Calculated properties

- Mg12In3Ga (space group P4/mmm): DFT-r2SCAN G 22.8 GPa, Young's modulus E 58.5 GPa, Poisson's ratio ν 0.28, mass per unit volume 3.38 g/cm^3, incompressibility K 45.2 GPa, Ranganathan–Ostoja-Starzewski anisotropy index 0.03
- Sr5Sb2OS (space group No. 123): r²SCAN+rVV10 G 31.1 GPa, Young's modulus E 76.2 GPa, Poisson's ratio ν 0.23, mass per unit volume 4.44 g/cm^3, incompressibility K 46.4 GPa, Ranganathan–Ostoja-Starzewski anisotropy index 0.10
- orthorhombic perovskite ScVO3: r²SCAN+U G 82.3 GPa, Young's modulus E 217 GPa, Poisson's ratio ν 0.32, mass per unit volume 4.62 g/cm^3, incompressibility K 194 GPa, Ranganathan–Ostoja-Starzewski anisotropy index 0.53
- ordered Hf0.25Zr0.75Al2 (space group No. 156): DFT-r2SCAN G 100 GPa, Young's modulus E 236 GPa, Poisson's ratio ν 0.18, mass per unit volume 5.30 g/cm^3, incompressibility K 124 GPa, Ranganathan–Ostoja-Starzewski anisotropy index 0.02
- La3Mg3PdAu2 (space group P-62m): DFT-r2SCAN G 18.9 GPa, Young's modulus E 51.5 GPa, Poisson's ratio ν 0.36, mass per unit volume 7.30 g/cm^3, incompressibility K 61.5 GPa, Ranganathan–Ostoja-Starzewski anisotropy index 0.81
- Ti6Al2N (space group P-3m1): DFT-r2SCAN G 74.1 GPa, Young's modulus E 188 GPa, Poisson's ratio ν 0.27, mass per unit volume 4.33 g/cm^3, incompressibility K 136 GPa, Ranganathan–Ostoja-Starzewski anisotropy index 0.44
- YNiRu2Ga4 (space group R-3m): DFT-r2SCAN G 56.1 GPa, Young's modulus E 147 GPa, Poisson's ratio ν 0.31, mass per unit volume 8.23 g/cm^3, incompressibility K 125 GPa, Ranganathan–Ostoja-Starzewski anisotropy index 1.5
- HfMoO4 (space group C2/m): r²SCAN+U G 101 GPa, Young's modulus E 264 GPa, Poisson's ratio ν 0.31, mass per unit volume 7.72 g/cm^3, incompressibility K 226 GPa, Ranganathan–Ostoja-Starzewski anisotropy index 2.0
- MgCr2O4 (space group No. 227): r²SCAN+U G 76.7 GPa, Young's modulus E 202 GPa, Poisson's ratio ν 0.32, mass per unit volume 4.39 g/cm^3, incompressibility K 187 GPa, Ranganathan–Ostoja-Starzewski anisotropy index 0.47; vs experiment: density 4.415 g/cm³ (picrochromite, spinel, 299 K, X-ray diffraction), bulk modulus 198.2 GPa (powder, synchrotron XRD in diamond-anvil cell to 10 GPa)
- CaZn3Al4 (space group No. 123): DFT-r2SCAN G 43.2 GPa, Young's modulus E 108 GPa, Poisson's ratio ν 0.25, mass per unit volume 3.88 g/cm^3, incompressibility K 71.6 GPa, Ranganathan–Ostoja-Starzewski anisotropy index 0.30
- ordered Sr0.5Ca0.5RuGe (space group No. 99): DFT-r2SCAN G 37.9 GPa, Young's modulus E 93.3 GPa, Poisson's ratio ν 0.23, mass per unit volume 5.99 g/cm^3, incompressibility K 50.7 GPa, Ranganathan–Ostoja-Starzewski anisotropy index 1.5
- Fe3Ni (space group R-3m): DFT-r2SCAN G 87.1 GPa, Young's modulus E 226 GPa, Poisson's ratio ν 0.30, mass per unit volume 8.16 g/cm^3, incompressibility K 189 GPa, Ranganathan–Ostoja-Starzewski anisotropy index 1.1
- Zn2MnNbO6 (space group No. 1): r²SCAN+U G 74.2 GPa, Young's modulus E 194 GPa, Poisson's ratio ν 0.31, mass per unit volume 5.79 g/cm^3, incompressibility K 159 GPa, Ranganathan–Ostoja-Starzewski anisotropy index 0.32
- Ag7IrF12 (space group P-1): DFT-r2SCAN G 8.6 GPa, Young's modulus E 24.2 GPa, Poisson's ratio ν 0.41, mass per unit volume 6.97 g/cm^3, incompressibility K 44.3 GPa, Ranganathan–Ostoja-Starzewski anisotropy index 1.0
- L21 ScAg2In: DFT-r2SCAN G 28.3 GPa, Young's modulus E 77.3 GPa, Poisson's ratio ν 0.37, mass per unit volume 8.15 g/cm^3, incompressibility K 95.7 GPa, Ranganathan–Ostoja-Starzewski anisotropy index 9.0
- HoCrB4 (space group No. 55): DFT-r2SCAN G 216 GPa, Young's modulus E 482 GPa, Poisson's ratio ν 0.12, mass per unit volume 7.42 g/cm^3, incompressibility K 208 GPa, Ranganathan–Ostoja-Starzewski anisotropy index 0.06
- HfAuGa2 (space group No. 123): DFT-r2SCAN G 51.9 GPa, Young's modulus E 138 GPa, Poisson's ratio ν 0.33, mass per unit volume 12.5 g/cm^3, incompressibility K 132 GPa, Ranganathan–Ostoja-Starzewski anisotropy index 0.38
- Co5Pd (space group No. 12): DFT-r2SCAN G 88.1 GPa, Young's modulus E 230 GPa, Poisson's ratio ν 0.31, mass per unit volume 9.55 g/cm^3, incompressibility K 197 GPa, Ranganathan–Ostoja-Starzewski anisotropy index 1.5
- La6Al2SiSe14 (space group No. 143): r²SCAN+rVV10 G 27.8 GPa, Young's modulus E 71.4 GPa, Poisson's ratio ν 0.29, mass per unit volume 5.56 g/cm^3, incompressibility K 55.5 GPa, Ranganathan–Ostoja-Starzewski anisotropy index 0.21
- BaIrAl4 (space group Pmma): DFT-r2SCAN G 41.5 GPa, Young's modulus E 102 GPa, Poisson's ratio ν 0.22, mass per unit volume 5.59 g/cm^3, incompressibility K 58.0 GPa, Ranganathan–Ostoja-Starzewski anisotropy index 0.70
- Mg2OSe (space group No. 59): DFT-r2SCAN G 55.4 GPa, Young's modulus E 138 GPa, Poisson's ratio ν 0.25, mass per unit volume 3.95 g/cm^3, incompressibility K 88.7 GPa, Ranganathan–Ostoja-Starzewski anisotropy index 0.65
- LiFeAs (space group P4/nmm): DFT-r2SCAN G 36.0 GPa, Young's modulus E 87.3 GPa, Poisson's ratio ν 0.21, mass per unit volume 4.84 g/cm^3, incompressibility K 50.9 GPa, Ranganathan–Ostoja-Starzewski anisotropy index 0.27; vs experiment: bulk modulus 57.3 GPa (powder, X-ray diffraction in a helium-loaded diamond anvil cell)
- SrAg2GaGe (space group I4mm): DFT-r2SCAN G 29.9 GPa, Young's modulus E 77.9 GPa, Poisson's ratio ν 0.30, mass per unit volume 6.86 g/cm^3, incompressibility K 66.0 GPa, Ranganathan–Ostoja-Starzewski anisotropy index 0.54
- Li2BaCd2Ge2 (space group No. 166): DFT-r2SCAN G 28.8 GPa, Young's modulus E 70.1 GPa, Poisson's ratio ν 0.21, mass per unit volume 5.40 g/cm^3, incompressibility K 40.0 GPa, Ranganathan–Ostoja-Starzewski anisotropy index 0.93